Compound, Symmetry, Case, Functional, Result, experimental value
YBi12O20, "I23, #197", -, r2SCAN, mass per unit volume 9.09 g/cm³; E_compound − E_competing phases 60 meV/atom; cohesive energy (E_coh) 4.09 eV atom⁻¹; density of states at the Fermi energy 0.37 per eV per atom, -
Ir3Si5, P21/c, interstitial Cl, "the study of a defect (r²SCAN, against HSE06's band edges)", "E_form (mid-gap Fermi level, growth conditions favoring the defect) 5.91 eV; ΔEf of the interstitial (EF at mid-gap, μ of the pure element) 4.20 eV", -
Hf2FeSi2, C2/m, -, r²SCAN+rVV10, formation enthalpy -0.77 eV atom⁻¹, -
Ba8Pt5, "Amm2, #38", -, r2SCAN, mass per unit volume 7.56 g/cm³; E_compound − E_competing phases 47 meV/atom; cohesive energy (E_coh) 4.17 eV atom⁻¹; density of states at the Fermi energy 0.45 per eV per atom, -
Sc8CoCu2, "C2/m, #12", -, r2SCAN, elongation ratio of the Wulff shape 1.02; equilibrium morphology flatness 1.04; proportion of the equilibrium particle surface occupied by the dominant facet type 18 %; weighted surface energy of the Wulff shape 1.42 J/m2; E_f of a 5 nm nanoparticle 0.059 eV atom⁻¹; Wulff crystal sphericity 0.95, -
BiHgO3, "R-3c, #167", (0001) surface plane, r2SCAN, E_vac − EF 4.69 eV, -
NbGa26As27, "F-43m, #216", -, r2SCAN, largest local moment 1.09 μ_B; volume magnetization μ0M 0.00 T; FM stabilisation energy against the most favourable competing order -7 meV per magnetic atom, -
MgCd3Se4, "P-43m, #215", -, r²SCAN+rVV10, volume 27.8 Å³/atom, -
CsYCdSe3, "Cmcm, #63", -, r²SCAN+rVV10, mass per unit volume 5.08 g/cm³; E_compound − E_competing phases -7 meV/atom; cohesive energy (E_coh) 4.03 eV atom⁻¹, "density 5.114 g/cm³ (orthorhombic, 153 K, calculated from X-ray cell)"
CuGeAsS, Pmn21, -, HSE06, calculated Eg^dir 1.04 eV; calculated Eg (with SOC) 0.85 eV, -
Pt2Al3, P-3m1, -, r²SCAN+rVV10, formation enthalpy -1.05 eV atom⁻¹, formation enthalpy -475 kJ/mol (quoted from the de Boer and Pretorius compilations)
In4SnTe7, Pmn21, -, HSE06, calculated Eg^dir 1.53 eV, -